Computed values

Compound & Symmetry & Method & V/N [Å^3/atom] & experimental value \\
\hline
Ba3H2S2Br4 & R3m, rhombohedral & r²SCAN+rVV10 & 31 & - \\
intermetallic LiMgIn4 & I4/mcm, tetragonal & r²SCAN & 23 & - \\
Cu3AuI4 (copper gold iodide) & P-43m, cubic & r²SCAN+D4 & 28 & - \\
Ti3ReB6 & Amm2 & r²SCAN & 9 & - \\
Ca2RhH7 (calcium rhodium hydride) & Imm2, orthorhombic & r²SCAN & 12 & - \\
ZnMoO4 & Fd-3m & r²SCAN & 13 & ZnMoO4 (P-1): volume 14.27 Å³/atom (diffraction) \\
intermetallic LiRu & Pm-3m, cubic & r²SCAN & 12 & - \\
intermetallic AuCdPb & F-43m, cubic & r²SCAN & 25 & - \\
SrTe3 & P-421m & r²SCAN+rVV10 & 33 & - \\
AuInS2 (gold indium sulfide) & R-3m, rhombohedral & r²SCAN+rVV10 & 23 & - \\
CaRhSi2 (calcium rhodium silicide) & Cmcm, orthorhombic & GGA-PBEsol & 18 & - \\
Rb2CuRhBr6 & I4/m & r²SCAN+rVV10 & 27 & - \\